Calculated properties

compound & symmetry & case & theory & remark & result & experiment \\
\hline
DyVO4 & I41/amd & - & vdW-DF3-opt2 & - & lattice constant a 7.130 Å; lattice constant c 6.275 Å & a = 7.12, c = 6.29 Å (powder XRD) \\
post-perovskite CaPtO3 & - & - & optB88-vdW & - & computed band gap 1.22 eV & - \\
monoclinic Ba6SbB3S12 & P2_1/c, No. 14 & - & r2SCAN0 & - & volume 25.9 Å³/atom & volume = 25.59 Å³/atom (293 K, diffraction) \\
monoclinic Na2Ti3O7 & P2_1/m, No. 11 & - & MS2 & - & lattice constant a 8.540 Å; lattice constant b 3.788 Å; lattice constant c 9.126 Å; cell angle β 101.61 degrees & - \\
monoclinic Na7Co2O6 & C2/c, No. 15 & - & PBE+D3 & - & volume 14.0 Å³/atom & volume = 14.47 Å³/atom (diffraction) \\
tetragonal Mn3O4 & I4_1/amd, No. 141 & - & HSE06+D3 & D3 may have made this false & lattice constant a 5.718 Å; lattice constant c 9.407 Å & a = 5.762, c = 9.47 Å (hausmannite) \\
LaRh & Cmcm & - & DFT (r2SCAN) & - & volume 23.7 Å³/atom & - \\
monoclinic BaSnS2 & P2_1/c, No. 14 & - & MS2 & - & volume 29.5 Å³/atom & volume = 28.57 Å³/atom (diffraction) \\
B11 TiAg & - & - & SCAN & - & lattice constant a 2.901 Å; lattice constant c 8.037 Å & a = 2.903 Å \\
MoI2 & Cmce & - & vdW-DF-cx & - & computed least direct gap 1.66 eV & - \\
alpha-SbO2 & - & - & BLYP & - & lattice constant a 5.666 Å; lattice constant b 4.979 Å; lattice constant c 12.122 Å & a = 5.436, b = 4.81, c = 11.76 Å (diffraction, on the paper's own axes) \\
rhombohedral Sb2Te3 & R-3m & - & optB88-vdW & - & isotropic shear modulus 17.8 GPa; isotropic Young's modulus 43.8 GPa; isotropic Poisson's ratio 0.232; elastic constant C11 67.5 GPa; elastic constant C12 17.0 GPa; elastic constant C13 17.1 GPa & shear modulus = 18 GPa (polycrystal, 300 K, resonant ultrasound), Young's modulus = 45 GPa (polycrystal, 300 K, resonant ultrasound) \\
tetragonal PbBrF & P4/nmm, No. 129 & - & SCAN & - & formation energy -1.77 eV/atom & - \\
bixbyite Sc2O3 & - & - & rVV10 & - & lattice constant a 9.916 Å & a = 9.845 Å (cubic) \\
cubic ZnSc2S4 & Fd-3m, No. 227 & structure relaxed at the r²SCAN level & evGW0 & - & computed least direct gap 2.31 eV & band gap = 2.1 eV (powder, 300 K, optical) \\
half-Heusler ZrNiSn & F-43m & - & PBE+D3 & - & formation energy -0.72 eV/atom & - \\
FeV2O4 & Fd-3m & - & DFT (r2SCAN) & - & formation energy -2.33 eV/atom & - \\
ScNi2 & Fd-3m & - & DFT (PBEsol) & - & spin moment of Sc 0.00 μB; spin moment of Ni 0.00 μB & - \\
orthorhombic LiCuVO4 & Imma, No. 74 & - & revPBE+D3 & - & electronic permittivity 6.94 & - \\
hexagonal Y5Pb3 & P6_3/mcm, No. 193 & - & BEEF-vdW, with its ensemble's spread & - & formation energy -0.53 eV/atom & formation enthalpy = -518.4 kJ/mol, or -0.6716 eV/atom (high-temperature direct synthesis calorimetry) \\
hexagonal LuCo3B2 & P6/mmm, No. 191 & - & DFT (r2SCAN) & - & lattice constant a 4.971 Å; lattice constant c 2.936 Å & a = 4.959, c = 3.035 Å (298 K) \\
orthorhombic CsLu7S11 & Cmce, No. 64 & - & hybrid DFT (HSE06) & - & computed band gap 2.92 eV & - \\
monoclinic KSb & P2_1/c, No. 14 & - & HSE06+D3 & - & formation energy -0.51 eV/atom & formation enthalpy = -82.42 kJ/mol (298.15 K, National Bureau of Standards selected value) \\
orthorhombic perovskite SmScO3 & - & - & optB88-vdW & - & bulk modulus 170 GPa & - \\